DFT results

Q: What does DFT-PBEsol give for Cs3CuO in P6_3/mmc, #194 (under uniaxial strain of +1% in the [1-100] direction, other dimensions fixed)?
A: The theoretical band-gap energy is 1.57 eV.

Task: estimate the LDA (VWN) result for ordered Bi2S1.5Te1.5 in P2/m, #10 (remark: doubtful: the gap is so narrow that the bands may be crossed or inverted).
Answer: theoretical band-gap energy 0.06 eV
As measured, Bi2S1.5Te1.5 (alloy, R-3m) has a band gap of 0.2 eV (ARPES at 10-80 K).

Task: estimate the DFT-PBE result for NaC in I4_1/acd, #142.
Answer: theoretical band-gap energy 3.40 eV

Q: What does LDA (VWN) give for Ni3Cu3Sn2 in Pm, #6?
A: The theoretical band-gap energy is 0.00 eV.

Task: estimate the DFT (LDA) result for ordered CaMg1.75Zn0.25 in Amm2, #38 ((001) in-plane biaxial strain of -1%).
Answer: theoretical band-gap energy 0.00 eV

Task: estimate the DFT (r2SCAN) result for NaSnSb in P6_3mc, #186.
Answer: theoretical band-gap energy 0.23 eV

Q: What does GW (G0W0@PBE) give for KNbO2S in P4mm, #99 ((001) in-plane biaxial strain of +3%)?
A: The theoretical band-gap energy is 2.75 eV.

Q: What does r2SCAN+rVV10 give for ThMoB4 in Cmmm, #65?
A: The theoretical band-gap energy is 0.00 eV.

Task: estimate the HSE06@PBE result for ordered MoS1.5Se0.25Te0.25 in Pm, #6 (at p = 8 GPa).
Answer: theoretical band-gap energy 0.60 eV

Task: estimate the SCAN result for zinc-blende Sn0.5Ge0.5 ((001) in-plane biaxial strain of +3%).
Answer: theoretical band-gap energy 0.00 eV

Task: estimate the PBE0@PBE result for zinc-blende CdTe in F-43m, #216.
Answer: theoretical band-gap energy 2.01 eV
As measured, it has a band gap of 1.5 eV (bulk).

Task: estimate the DFT (r2SCAN) result for NbTi2MoN4 in P4/mmm.
Answer: theoretical band-gap energy 0.00 eV